formula	space group	system	functional	remark	result	expt.
InNaTe<sub>2</sub>	P-4m2	-	DFT-PBEsol	-	enthalpy of formation -0.49 eV atom⁻¹	-
ordered Ge<sub>0.5</sub>Si<sub>0.5</sub>C	P-6m2	+0.5% [1-100] uniaxial strain	PET-OMAD-S+D3(BJ) (machine-learned potential)	-	lattice thermal conductivity at 300 K, averaged over x, y and z 37.24 W m-1 K-1; κ<sub>ph</sub>(300 K) perpendicular to the c axis 54.74 W m-1 K-1; c-axis lattice thermal conductivity at 300 K 2.257 W m-1 K-1; isotropic average of the lattice thermal conductivity tensor at 300 K in the absence of isotopic disorder 39.13 W m-1 K-1	-
Ca<sub>2</sub>MgO<sub>6</sub>Te	C2/m	-	DFT-HSE06	-	average of the 12 shortest interatomic distances from the Ca site 2.764 angstrom	-
InSSbSeTe	Pm	-	sX-LDA	doubtful: the cell and its end members may not have kept one structure	formation energy referenced to the P21/m phases of InSbS<sub>2</sub>Se and InSbTe<sub>2</sub>Se 59.46 meV per atom	-
NY<sub>3</sub>	R-3c	-	DFT-PBEsol	-	intrinsic resistivity at 300 K 70.4 micro-ohm cm	-
GeMn<sub>2</sub>Se<sub>4</sub>	I-42m	-	DFT-r2SCAN	doubtful: it relaxed to a cell whose proportions differ from the given one's by over 8%	lowest zone-center optical phonon frequency (negative if imaginary) 59.85 cm⁻¹	-
wurtzite HgS	P63mc	-	HSE06+D3(BJ)	-	computed band gap 0.49 eV	HgS (α (cinnabar, hexagonal), P3121): band gap = 2.0 eV
AsBa<sub>2</sub>Rb<sub>2</sub>Sb	P4mm	-	DFT-PBEsol	-	average electron effective mass 0.26 m₀	-
LaAuS2	P21/m	+2.4% uniaxial strain along [100]	DFT-PBEsol	-	lowest zone-center optical phonon frequency (negative if imaginary) 10.55 cm⁻¹; ε<sub>∞</sub> (isotropic average) 6.332; long-wavelength refractive index n<sub>∞</sub> averaged over polarisation directions 2.516	-
Cu<sub>3</sub>S<sub>2</sub>TaTe<sub>2</sub>	Cmm2	external pressure of 4 GPa	DFT-PBEsol	-	computed band gap 1.01 eV	-
CdMgSSe	P3m1	external pressure of 2 GPa	DFT-r2SCAN	-	unit-cell edge length a 4.125 angstrom; cell parameter along the c axis 6.742 angstrom; crystal density 4.141 g/cm3; mean nearest-neighbour distance 2.501 angstrom; minimum distance from Mg to its nearest neighbors 2.466 angstrom; longest Mg bond length in the first coordination shell 2.548 angstrom	-
Cu<sub>2</sub>Se<sub>2</sub>SiTe	Imm2	-	DFT-PBEsol	-	enthalpy of formation -0.20 eV atom⁻¹	-
MgO2	Pa-3	-3% biaxial strain in the (001) plane	DFT-r2SCAN	-	V/N 9.0 Å^3/atom	-
NiPt	R-3m	-	DFT-PBEsol	-	V/N 13.0 Å^3/atom	-
TiTaSi	P4/nmm	-	r2SCAN-L	-	V/N 16.6 Å^3/atom	-
AgCu<sub>6</sub>Rh<sub>3</sub>	Pm	-	PET-OMat-S (machine-learned potential)	-	bulk modulus K 158 GPa	-
tetragonal strontium titanium oxide	-	+3.6% shear deformation between [110] and [001]	DFT-HSE06	without LO-TO splitting	highest optical phonon frequency at Γ 852 cm⁻¹	unstrained SrTiO3 (cubic perovskite, Pm-3m): highest zone-centre phonon = 546 cm⁻¹ (earlier experimental reports)
AlB<sub>2</sub>N<sub>3</sub>	Imm2	external pressure of 4 GPa	PET-OMAD-S (machine-learned potential)	-	V/N 7.2 Å^3/atom	-
GeHgS	P3m1	-	optB86b-vdW	-	enthalpy of formation -0.23 eV atom⁻¹	-
antifluorite Li2Te	Fm-3m	-0.5% biaxial strain in the (001) plane	DFT-r2SCAN	-	strain energy 0.198 meV per atom; average in-plane normal stress (+ tensile, − compressive) -0.277 GPa	-
Sb<sub>4</sub>Se<sub>3</sub>	R-3m	-	rVV10	-	elastic constant C<sub>33</sub> 40.57 GPa; elastic constant C<sub>44</sub> 25.52 GPa; Poisson's ratio ν<sub>H</sub> in the Hill approximation 0.266	-
C11b PdTi<sub>2</sub>	-	-	MACE-MPA-0 (machine-learned potential)	-	enthalpy of formation -0.46 eV atom⁻¹	-
BrClH<sub>2</sub>Li<sub>4</sub>O<sub>2</sub>	Pm	-	DFT-r2SCAN	-	V/N 12.1 Å^3/atom	-
AcBrMgSn	R-3m	-	vdW-DF2	-	V/N 36.0 Å^3/atom	-